Task: estimate the BEEF-vdW result for AgAuSn8 (space group C222, No. 21) (under biaxial strain of -1% in the (100) plane) (remark: doubtful: it relaxed to a cell whose proportions differ from the given one's by over 8%).
Answer: D(E) averaged from about 0.2 eV below to about 0.2 eV above E_F 0.497 states/eV per atom, E_strained − E_unstrained 1.168 meV atom⁻¹ and direction-averaged in-plane stress σ_ip (positive for tension) -0.438 GPa

Q: What does r2SCAN+D3(BJ) give for PoTe3Cl4 (space group Cm, No. 8) (remark: doubtful)?
A: The harmonic mean of the directional hole effective masses is 1.909 m_e.

Measurements on BaZrN2 (P4/nmm) at ambient pressure find a band gap of 1.97 eV (polycrystal, optical absorption edge).
Q: What does DD-PBE0 give for BaZrN2 (space group P4/nmm, No. 129) (under 16 GPa)?
A: The calculated electronic band gap is 1.81 eV.

Q: What does BLYP give for Cu2Al2SeS3 (space group C2) (-1% uniaxial strain along [010])?
A: The calculated E_g^dir is 1.669 eV.